Calculated properties

Calculations on HgSbTeI [Cm, no. 8] with DFT (r2SCAN) yield an average volume per atom of 36.6 Å³ per atom.
Calculations on ordered ZnSe0.75Te0.25 [I-42m, no. 121] with Stillinger-Weber (force field) yield an average volume per atom of 24.3 Å³ per atom.
With DFT (r2SCAN), we obtain for Bi2AuPd5 [I4/mmm, no. 139] an average volume per atom of 17.9 Å³ per atom.
With DFT (r2SCAN), we obtain for NiCoTi2Si2 [Pmc2_1, no. 26] an average volume per atom of 12.9 Å³ per atom.
With rev-vdW-DF2, we obtain for NiAl3Te4Br4 [P1, no. 1] an average volume per atom of 27.4 Å³ per atom.
Calculations on GaY2Te [R-3m, no. 166] with PET-OMAD-S (machine-learned potential) yield an average volume per atom of 26.4 Å³ per atom.
Calculations on GaIn2Sb3 [C2/m, no. 12] with DFT (r2SCAN) yield an average volume per atom of 26.7 Å³ per atom.
With DFT (PBEsol), we obtain for VSiGe [P3_212, no. 153] an average volume per atom of 13.4 Å³ per atom.
With r²SCAN+D3(BJ), we obtain for InKP [P-1, no. 2] an average volume per atom of 28.5 Å³ per atom.
Calculations on 1T-PtS2 [P-3m1] with r²SCAN+D3(BJ) yield an average volume per atom of 18.5 Å³ per atom. Measurements on it find a volume of 18.26 Å³/atom (diffraction).
With SevenNet-l3i5 (machine-learned potential), we obtain for Cr3B2 [P4/mbm] an average volume per atom of 9.0 Å³ per atom.
With MACE-MPA-0 (machine-learned potential), we obtain for Ga2CaAs2O7 [R32, no. 155] an average volume per atom of 16.0 Å³ per atom.
With DFT (PBEsol), we obtain for Ni2Rh3Ir2 [P-1, no. 2] an average volume per atom of 12.9 Å³ per atom.
With rVV10, we obtain for Hf2TaSe3Te3 [Cm] an average volume per atom of 27.8 Å³ per atom.
Calculations on SnSiGeSe6 [C2, no. 5] with DFT (r2SCAN) yield an average volume per atom of 28.6 Å³ per atom.
Calculations on ScCaSe2 [P4/nmm, no. 129] with r²SCAN+rVV10 yield an average volume per atom of 22.7 Å³ per atom.
Calculations on YScO3 [R-3] with MACE-MPA-0+D3(BJ) (machine-learned potential) yield an average volume per atom of 13.1 Å³ per atom.
With DFT (r2SCAN), we obtain for Ca2Sb2O7 [Imma] an average volume per atom of 12.8 Å³ per atom. Experiment gives Ca2Sb2O7 (Fd-3m) a volume of 12.27 Å³/atom (diffraction).
With PET-OMAD-S (machine-learned potential), we obtain for Tl2Pd3SeS [R3m, no. 160] an average volume per atom of 19.8 Å³ per atom.
Calculations on BaLaTe2 [R-3m] with DFT (r2SCAN) yield an average volume per atom of 38.3 Å³ per atom.
With SOGGA11, we obtain for SnLaZn [I4/mmm, no. 139] an average volume per atom of 27.3 Å³ per atom.
Calculations on Mn3Nb2Ge [P6_3/mmc, no. 194] with DFT (PBEsol) yield an average volume per atom of 13.3 Å³ per atom.
Calculations on Na2BaSiSe4 [I-42m] with hybrid DFT (HSE06) yield an average volume per atom of 28.3 Å³ per atom.
With DFT (PBEsol), we obtain for Fe6Ti7 [R-3m, no. 166] an average volume per atom of 13.2 Å³ per atom.
Calculations on ordered AgAlTe0.5Se1.5 [C2, no. 5] with DFT (PBEsol) yield an average volume per atom of 25.4 Å³ per atom.
Calculations on Sc3Co2Zn [P4/mmm] with MACE-MPA-0 (machine-learned potential) yield an average volume per atom of 16.5 Å³ per atom.
Calculations on Pt3Ni2Pd4 [Fmm2, no. 42] with HISS (remark: doubtful) yield an average volume per atom of 14.4 Å³ per atom.
Calculations on CrTiP8 [C2, no. 5] with DFT (PBEsol) yield an average volume per atom of 15.5 Å³ per atom.
With DFT (PBEsol), we obtain for Al2NbTa2 [P4/mbm, no. 127] an average volume per atom of 16.7 Å³ per atom.
Calculations on MgBa2SeO6 [Fm-3m, no. 225] with DFT (PBEsol) yield an average volume per atom of 12.5 Å³ per atom.
Calculations on ordered Cs0.5Rb0.5AgBr3 [I-4m2, no. 119] with DFT (PBEsol) yield an average volume per atom of 30.4 Å³ per atom.
Calculations on Al4AgNiCo2 [Cmmm, no. 65] with DFT (PBEsol) yield an average volume per atom of 12.5 Å³ per atom.